DFT results

[r2SCAN+rVV10] monoclinic PtS₄Te₄Zr₃ in P2/m, #10: D(E) averaged from about 0.4 eV below to about 0.4 eV above EF = 0.287 states/eV per atom
[PBEsol] trigonal Ag₄Au₅Sb in P3m1, #156: mean atomic volume = 19.8 Å3/atom
[PBEsol] PuB12 in Fm-3m, +3% uniaxial strain along [001]: D(E) averaged from about 0.4 eV below to about 0.4 eV above EF = 0.269 states/eV per atom, spin polarization around the Fermi energy = 34.32 %, maximum site-projected spin moment = 4.025 Bohr magnetons, E_strain = 9.205 meV/atom, uniaxial stress (tension positive) = 12.24 GPa
[GFN1-xTB (tight binding)] rhombohedral Pb₄Se₃SnTe₂ in R3̄m, #166: minimum optical phonon frequency ω_min at the Γ point (imaginary modes negative) = 34.44 cm-1
[SevenNet-l3i5 (machine-learned potential)] monoclinic HfSe₆Ti₂ in C2/m, #12: compression modulus = 52 GPa
[r2SCAN+rVV10] trigonal HfSe₅Te₅Zr₄ in P3m1, #156, lattice parameters set to HfTi₄Se₅Te₅ values: average distance from each atom to its closest neighbor = 2.735 Å, average nearest-neighbor distance at the 6-coordinate Zr site = 2.740 Å
[PET-OMat-S+D3(BJ) (machine-learned potential)] triclinic C₈H₁₂N₄ in P1̄, #2: mean atomic volume = 9.3 Å3/atom; vs observed: volume 9.86 Å³/atom (183 K, diffraction)
[HSE06] BaLaMn2S5 in P4/mmm: net magnetization = 1.00 μB per atom
[r²SCAN] Pd7Ge in Fm-3m: ΔHf = -0.19 eV/atom
[PBEsol] Sr2LaTaO6 in R-3, on the lattice of Ca2LaTaO6 (remark: doubtful): harmonic mean of the directional hole effective masses = 2.331 mₑ
[BEEF-vdW] tetragonal ClNdO₄Y₂ in P4/mmm, #123: mean atomic volume = 18.1 Å3/atom
[MACE-MPA-0+D3(BJ) (machine-learned potential)] rhombohedral C₂KO₆Tl in R3̄, #148: single-crystal elastic constant C44 = 18.26 GPa, VRH Poisson's ratio = 0.323, vL (polycrystal) = 4.108 km/s, polycrystalline transverse sound velocity = 2.101 km/s, Debye temperature derived from elastic moduli = 289.9 K
[r2SCAN+D3(BJ)] IrSF in P3m1: harmonic mean of the directional hole effective masses = 0.972 mₑ, Hill shear modulus = 39.04 GPa, Hill Young's modulus EH = 97.29 GPa, single-crystal elastic constant C11 = 225.5 GPa, single-crystal elastic constant C12 = 66.61 GPa
[r²SCAN] Al2Ga2SnO8 in C2/m: computed smallest valence-to-conduction band gap at the same k-point = 3.710 eV
[TPSS] hexagonal AlAuB₂V₄ in P6̄m2, #187: D(E) averaged from about 0.2 eV below to about 0.2 eV above EF = 0.470 states/eV per atom
[LDA (VWN)] LuCuO3 in Pm-3m, on the lattice of LaCuO3: D(E) averaged from about 0.2 eV below to about 0.2 eV above EF = 0.221 states/eV per atom
[PET-OMat-S (machine-learned potential)] orthorhombic AsBGaP in Pmm2, #25: ΔHf = -0.08 eV/atom
[PBEsol] tetragonal F₅Na in I4₁/amd, #141, under an applied pressure of 5 GPa: mean atomic volume = 11.7 Å3/atom
[PET-OMAD-S (machine-learned potential)] AuCuS in Cmcm: Hill shear modulus = 21.57 GPa, Hill Young's modulus EH = 58.54 GPa, VRH Poisson's ratio = 0.357, vL (polycrystal) = 3.266 km/s, polycrystalline transverse sound velocity = 1.540 km/s, Debye temperature derived from elastic moduli = 197.6 K
[PBEsol] rhombohedral lanthanum iron oxide in R3̄c, #167, 90° spin spiral (remark: doubtful): maximum site-projected spin moment = 2.628 Bohr magnetons; vs observed: LaFeO3 (Pnma): ordered moment 3.77 μB (powder, for Fe, time-of-flight neutron diffraction)
[TM] tetragonal BaCo₄P₈Sr in P4/mmm, #123, +3% isotropic strain within the (001) plane: D(E) averaged from about 0.4 eV below to about 0.4 eV above EF = 0.543 states/eV per atom
[HSE06] Ti2FeCu in P4/mmm: Debye temperature derived from elastic moduli = 482.4 K
[GFN1-xTB (tight binding)] trigonal ordered Si₀.₅Ge₀.₅C in P3m1, #156: mean atomic volume = 11.8 Å3/atom
[HSE06] rhombohedral C₅MoSi₃W in R3m, #160: computed bandgap energy = 0.00 eV
[PBEsol] trigonal CdGeO₆Te in P312, #149: ΔHf = -1.39 eV/atom
[r²SCAN] monoclinic CoNi₂Pt₂Rh in Cm, #8: D(E) averaged from about 0.2 eV below to about 0.2 eV above EF = 0.989 states/eV per atom, spin polarization around the Fermi energy = -64.77 %, maximum site-projected spin moment = 2.218 Bohr magnetons
[PBEsol] rhombohedral IrO₁₂Y₆ in R3̄, #148, +4.5% strain along [0001], no Poisson relaxation (remark: doubtful): harmonic mean of the directional hole effective masses = 3.196 mₑ
[evGW@r2SCAN] SrAuO2 in C2/m, -1.5% uniaxial strain along [010]: computed bandgap energy = 3.67 eV
[PBEsol+DMFT] rhombohedral AgCu₂Mn in R3̄m, #166, under an applied pressure of 5 GPa: largest persistent d-electron local moment in the paramagnet = 3.628 Bohr magnetons, max. instantaneous d moment = 3.738 Bohr magnetons
[r²SCAN] monoclinic Ge₅Ni₂Pt₃Ti₅ in C2, #5, under an applied pressure of 5 GPa: computed smallest valence-to-conduction band gap at the same k-point = 0.970 eV
[LDA] trigonal technetium(VI) fluoride in P3̄1m, #162: mean atomic volume = 11.2 Å3/atom
[r²SCAN] B5P2AsSb2 in R3m, R3m order with 12% unlike pairs: ΔHf = 0.05 eV/atom